Calculated properties

We ran rigid-ion Morse (force field) on TiSiO4 in #65 and found that its wavenumber of the lowest-lying optical phonon at the Brillouin zone centre (negative if imaginary) is 39.44 cm⁻¹. We ran PBEsol on C substituting for N (next to 1 Sc and 5 Ti) in ScTi3N4 in Cmmm (25% C) and found that its a is 6.076 Å, its length of lattice vector b is 8.590 Å, its unit-cell edge length c is 3.024 Å, its ⟨dNN⟩ (dopant site, 6-fold coordination) is 2.139 Å and its relative variation of the volume per atom is 1.723 %. We ran HSE06@PBE on hafnium at the zirconium position in cubic BaZrO3 in #221 (1 in every 7 substituted) and found that its calculated largest eigenvalue gap in the neighborhood of the Fermi level is 5.137 eV and its calculated E_gap (HOMO-LUMO) is 5.137 eV. In the lab, undoped BaZrO3 (Pm-3m) shows a band gap of 5.1 eV (powder, UV-vis diffuse reflectance). When the neutral hydrogen interstitial in Ti5Ge3 in #193 (supercell size: 32 atoms, chemical potential limit: Ti-rich) is calculated with PET-MAD-S 1.6 (machine-learned potential), the formation energy is -0.57 eV. We ran HSE06 on a sheet of PbSb2Te4 and found that its E_vac − E_CBM is 4.30 eV. We ran PBE on yttrium at the hafnium position in AgHf2Sb3 in #115 (1 in every 8 substituted) (remark: doubtful: it includes the strain energy of another functional's geometry) and found that its substitution energy is -0.86 eV. We ran PBEsol on a neutral vacant tellurium site (next to 2 Bi and 1 Sb) in a sheet of BiSbTe3 (20-atom host supercell) (remark: doubtful) and found that its IP is 4.71 eV. When In2GaP3 in #156 is calculated with PBEsol, the a is 4.053 Å and the unit-cell edge length c is 9.962 Å. We ran PET-OMAD-S (machine-learned potential) on a Pb6S5Se(10-10) slab in #164 (slab thickness = 11.1 Å) and found that its surface formation energy is 0.47 J/m2. We ran WC on a MnVO4(100) slab in #31 (slab thickness = 4.3 Å) and found that its maximum local spin moment is 3.753 μB. We ran PW91 on LiH in Fm-3m and found that its V/N is 8.1 A^3/atom. When LiH (Fm-3m) is measured, the volume is 8.16 Å³/atom (diffraction). We ran SevenNet-0+D3(BJ) (machine-learned potential) on SbNbN2Cl2 in #160 and found that its wavenumber of the lowest-lying optical phonon at the Brillouin zone centre (negative if imaginary) is 81.34 cm⁻¹. We ran PBE+rVV10L on a sheet of ZrSnS2Se2 in P2/m (2 layers) and found that its workfunction is 6.12 eV. We ran PBE on an InGaZnO4(11-20) slab in #160 (slab thickness = 5.0 Å) and found that its IP is 5.87 eV. We ran PBE on an A-Gd2O3(0001) slab (slab thickness = 11.7 Å) (remark: doubtful: it includes the strain energy of another functional's geometry) and found that its surface formation energy is 0.63 J/m2. We ran PBE on a cubic ZnSe(110) slab (slab thickness = 8.0 Å) and found that its E_vac − E_CBM is 3.68 eV. Experimentally, it has an electron affinity of 4.12 eV ((110) face, photoemission ionisation energy minus band gap).